According to DD-RSH-CAM, silicon(IV) oxide (Cc) has a theoretical bandgap energy of 11.07 eV. As measured, SiO2 (amorphous, fused silica) has a band gap of 9.0 eV (298 K). At the PET-OMat-S (machine-learned potential) level, SnOsMn$_{2}$ (F$\bar{4}$3m) shows an arithmetic mean of the Voigt and Reuss shear moduli of 36.05 GPa, a Young's modulus (Voigt–Reuss–Hill average) of 89.90 GPa, an elastic modulus C$_{11}$ of 67.55 GPa, an elastic modulus C$_{12}$ of 55.05 GPa, an elastic modulus C$_{44}$ of 92.35 GPa and a polycrystalline Poisson's ratio ν (Hill average) of 0.247. At the PBEsol+DMFT level, 1T-nickel ditelluride (P$\bar{3}$m1) shows a maximum long-time d-shell magnetic moment in the paramagnetic phase of 0.076 Bohr magnetons, an instantaneous d-shell moment (maximum over sites) of 1.004 Bohr magnetons and a ratio of the quasiparticle effective mass to the band mass of 1.134. At the r2SCAN meta-GGA level, GaIn$_{4}$AsSb$_{4}$ (Imm2) shows a mean atomic volume of 32.5 Å3/atom. According to HSE06 hybrid DFT, YLaMg$_{4}$ (F$\bar{4}$3m) has a heat of formation of -0.14 eV/atom. At the HSE06 hybrid DFT level, PtIrMoW (Pmmm) (remark: doubtful: it includes the strain energy of another functional's geometry) shows a heat of formation of -0.32 eV/atom. At the DFT (PBEsol) level, NiPd$_{2}$RuGe$_{2}$ (P$\bar{4}$m2) (+1% uniaxial strain along [001]) shows a mean atomic volume of 14.1 Å3/atom. At the r2SCAN meta-GGA level, OsMn$_{2}$Si (Pmmm) (-1.2% biaxial strain in the (100) plane) (remark: doubtful) shows an electronic DOS in a window of about ±0.2 eV centered on the Fermi energy of 0.420 states/eV per atom, a ⟨v$_{F}$⟩ of 2.960 10⁵ m/s, a spin polarisation near the Fermi level of 98.97 %, a largest on-site spin moment of 3.310 Bohr magnetons, an E$_{strain}$ of 4.414 meV per atom and a half-trace of the in-plane stress tensor (compression negative) of -4.649 GPa. According to r2SCAN+rVV10, Au$_{2}$Hf (I4/mmm) has a mean atomic volume of 18.1 Å3/atom. At the HSE06 hybrid DFT level, Ni$_{2}$LaMgP$_{2}$ (P$\bar{3}$m1) (-0.5% biaxial strain in the (11-20) plane) (remark: without LO-TO splitting) shows a highest phonon wavenumber at q = 0 (without LO–TO splitting) of 328 1/cm. At the LAK level, AlTiRu (I4mm) (+4.5% shear strain between [110] and [001]) shows an electronic DOS in a window of about ±0.2 eV centered on the Fermi energy of 0.377 states/eV per atom, a ⟨v$_{F}$⟩ of 2.739 10⁵ m/s, a spin polarisation near the Fermi level of 28.57 % and a largest on-site spin moment of 0.627 Bohr magnetons. At the SevenNet-l3i5 (machine-learned potential) level, L10 CoPt (P4/mmm) (+1% uniaxial strain along [001]) shows a mean atomic volume of 13.6 Å3/atom. In experiments on unstrained CoPt (P4/mmm), the volume is 13.34 Å³/atom (diffraction). According to SevenNet-0 (machine-learned potential), SrAg2Se2 (P-3m1) has an arithmetic mean of the Voigt and Reuss shear moduli of 14.54 GPa, a Young's modulus (Voigt–Reuss–Hill average) of 39.47 GPa, an elastic modulus C$_{11}$ of 68.34 GPa, an elastic modulus C$_{12}$ of 33.61 GPa, an elastic modulus C$_{13}$ of 35.59 GPa and an elastic modulus C$_{33}$ of 68.11 GPa. According to HSE06 hybrid DFT, ZnMg$_{4}$O$_{5}$ (Immm) (-1% biaxial strain in the (010) plane) has a theoretical bandgap energy of 5.32 eV. According to HSE06 hybrid DFT, BaB2PbO6 (R-3) has a theoretical smallest direct gap of 4.097 eV. According to DFT-LDA, BiLuO$_{2}$I$_{2}$ (P4mm) has a CBM effective mass of 0.23 m0.